Computed values

With rev-vdW-DF2, we obtain for ZrSnS<sub>2</sub>Se<sub>2</sub> in No. 6 a Hill-averaged shear modulus G<sub>H</sub> of 16.23 GPa, a Young's modulus (Voigt–Reuss–Hill average) of 41.43 GPa and a Poisson's ratio (Hill) of 0.277. Calculations on CsKF<sub>2</sub> (cesium potassium fluoride) in No. 123 with PET-MAD-S 1.6+D3(BJ) (machine-learned potential) yield a Hill-averaged shear modulus G<sub>H</sub> of 7.73 GPa, a Young's modulus (Voigt–Reuss–Hill average) of 21.11 GPa, a stiffness matrix element C11 of 39.36 GPa, a stiffness matrix element C12 of 31.18 GPa, a stiffness matrix element C13 of 8.67 GPa and a stiffness matrix element C33 of 61.53 GPa. With DFT (PBE), we obtain for YAl3N4 in Cmmm a Hill-averaged shear modulus G<sub>H</sub> of 136.7 GPa, a Young's modulus (Voigt–Reuss–Hill average) of 336.7 GPa, a Poisson's ratio (Hill) of 0.232, an isotropic aggregate V<sub>P</sub> of 9.197 km/s, a speed of sound (shear waves, polycrystal) of 5.436 km/s and a θ<sub>D</sub> from the mean sound velocity of 828.5 K. In experiments on MgSiO3 (Pbca), the Poisson's ratio is 0.215 (295 K, Voigt-Reuss-Hill average of measured elastic constants). In experiments on MgSiO3 (bridgmanite, Pnma), the longitudinal speed of sound is 10.94 km/s and the transverse speed of sound is 6.69 km/s. In experiments on MgSiO3 (enstatite, Pbca), the Debye temperature is 731 K (298 K, from elastic constants, from room-temperature elastic moduli). In experiments on MgSiO3 (perovskite, Pnma), the shear modulus is 184.2 GPa (298 K, Voigt-Reuss-Hill average). In experiments on MgSiO3 (phase not stated), the Young's modulus is 90 GPa (ceramic). With MACE-MPA-0 (machine-learned potential), we obtain for MgSiO3 in C2/m a Hill-averaged shear modulus G<sub>H</sub> of 80.37 GPa, a Young's modulus (Voigt–Reuss–Hill average) of 198.2 GPa, a Poisson's ratio (Hill) of 0.233, an isotropic aggregate V<sub>P</sub> of 8.492 km/s, a speed of sound (shear waves, polycrystal) of 5.012 km/s and a θ<sub>D</sub> from the mean sound velocity of 757.0 K. With SevenNet-0 (machine-learned potential), we obtain for NiPd<sub>2</sub>Sb<sub>4</sub> (nickel palladium antimonide) in No. 8 a Hill-averaged shear modulus G<sub>H</sub> of 6.71 GPa, a Young's modulus (Voigt–Reuss–Hill average) of 19.61 GPa, a maximum phonon frequency at Γ (simulation cell) of 160.9 cm^-1, a Poisson's ratio (Hill) of 0.460, an isotropic aggregate V<sub>P</sub> of 3.285 km/s and a speed of sound (shear waves, polycrystal) of 0.890 km/s. With SevenNet-0 (machine-learned potential), we obtain for HfZrTiNi<sub>3</sub>Sn<sub>3</sub> in No. 8 a Hill-averaged shear modulus G<sub>H</sub> of 33.00 GPa, a Young's modulus (Voigt–Reuss–Hill average) of 90.75 GPa, a maximum phonon frequency at Γ (simulation cell) of 209.2 cm^-1 and a mixing energy relative to HfZr<sub>2</sub>Ni<sub>3</sub>Sn<sub>3</sub> and HfTi<sub>2</sub>Ni<sub>3</sub>Sn<sub>3</sub> in the Imm2 structure of 5.827 meV per atom. With PET-OMat-S (machine-learned potential), we obtain for Pd<sub>2</sub>GeSi in No. 31 a Hill-averaged shear modulus G<sub>H</sub> of 45.14 GPa and a Young's modulus (Voigt–Reuss–Hill average) of 121.8 GPa. With DFT-LDA, we obtain for SbI<sub>3</sub>F<sub>8</sub> in No. 2 a Hill-averaged shear modulus G<sub>H</sub> of 9.59 GPa, a Young's modulus (Voigt–Reuss–Hill average) of 25.66 GPa, a maximum phonon frequency at Γ (simulation cell) of 642.0 cm^-1 and a Poisson's ratio (Hill) of 0.339.